Calculated properties

WAsI (Pm) | r2SCAN+D3(BJ) | formation energy 0.15 eV per atom
SnGe3 (R3m) | DFT (PBEsol) | formation energy 0.04 eV per atom
NbTaPdS6 (Cm), free-standing 2D crystal, 1 layer thick | PBE+D3(BJ) | formation energy -0.84 eV per atom
MgZnSSe (P3m1) | DFT (r2SCAN) | formation energy -1.21 eV per atom
AgSe (F-43m) | DFT (PBE) | formation energy 0.08 eV per atom
PtNiSi (P-62m) | DFT (PBEsol) | formation energy -0.62 eV per atom
ZrSnS2TeSe, sheet | MACE-MPA-0 (machine-learned potential) | formation energy -0.78 eV per atom
MoW2Si6 (C222) | AM05 (remark: doubtful: it includes the strain energy of another functional's geometry) | formation energy -0.51 eV per atom
CrB-type calcium monosilicide | DFT (PBE) (remark: doubtful: it includes the strain energy of another functional's geometry) | formation energy -0.54 eV per atom; vs lab value: formation enthalpy -99.21 kJ/mol (powder, 298 K, Knudsen effusion mass spectrometry and microbalance)
SnS (Pnma) | WC (remark: doubtful: it includes the strain energy of another functional's geometry) | formation energy -0.50 eV per atom; vs lab value: formation enthalpy -100 kJ/mol (298 K)
MnCo2 (P-3m1) | PET-OMat-S (machine-learned potential) | formation energy 0.07 eV per atom
HfZr2In3C6 (Pm) | DFT (PBEsol) | formation energy 0.39 eV per atom